Computed values

- Pd-Cu-Al compound PdCu2Al3 [P4/mmm], biaxially strained by -1.6% in the (001) plane: DFT (r2SCAN) strain component in the direction normal to (001) 3.093 %
- platinum selenide (Pt3Se4) [C2/m]: MACE-MPA-0 (machine-learned potential) (remark: without LO-TO splitting) highest phonon wavenumber at q = 0 (without LO–TO splitting) 181 1/cm
- CdCN2 [R-3m], biaxially strained by -0.8% in the (0001) plane: hybrid DFT (HSE06) (remark: doubtful) direction-averaged hole mass m_h (harmonic mean) 0.689 m0
- CdGeBr4 [C2/m]: hybrid DFT (HSE06) calculated energy band gap 3.3 eV
- CdN4H8Cl2 [C2/m]: hybrid DFT (HSE06) photon energy at which the absorption coefficient reaches 10 μm⁻¹ 6.635 eV, R(589 nm) 6.116 %, n(589 nm) 1.657, k at 589 nm 0.000, n(193 nm) 2.007, k at 193 nm 0.120
- C2H4N2S2 [P2_1/c], pressurized to 4 GPa: HSE06+D3(BJ) V/N 10 A^3/atom
- Ta-Cr-Al compound TaCrAl6 [P4/mmm]: DFT (r2SCAN) (remark: doubtful) formation energy -0.3 eV/atom
- B2 AlFe: MS0 (remark: doubtful: the cells may be in different spin or electronic states, so their differences needn't come from the stated change) V/N 12 A^3/atom [measured: volume = 12.32 Å³/atom (diffraction)]
- In3KAs2Se2 [P-4m2]: DFT (PBEsol) (remark: doubtful: the cell is unstable against strain in DFT) elastic stiffness c11 67.66 GPa, elastic stiffness c12 13.17 GPa, elastic stiffness c13 28.67 GPa, elastic stiffness c33 60.86 GPa, elastic stiffness c44 -15.94 GPa
- strontium hafnium titanium oxide (Sr2HfTiO6) [I4/m], sheared by +3% between the [001] and [110] axes: DFT (PBEsol) E(ε) − E(0) 2.652 meV per atom, stress in shear 2.582 GPa
- Ag-In compound AgIn [Pm-3m]: PET-MAD-S 1.6 (machine-learned potential) V/N 21 A^3/atom
- V3Se2Te4 [P-6m2]: vdW-DF2 maximum local spin moment 0.918 μB
- ZrSiC2 [P3m1], -0.75% biaxial strain in the (0001) plane: revTPSS (remark: doubtful: the gap is so narrow that the bands may be inverted) CBM effective mass 0.30 m0
- ZnAs2Te [R3m]: HSE06+D3(BJ) V/N 24 A^3/atom
- C3Se8 [P-1]: DFT (LDA) V/N 22 A^3/atom
- V2WS2Se4 [Cm]: rev-vdW-DF2 formation energy -0.8 eV/atom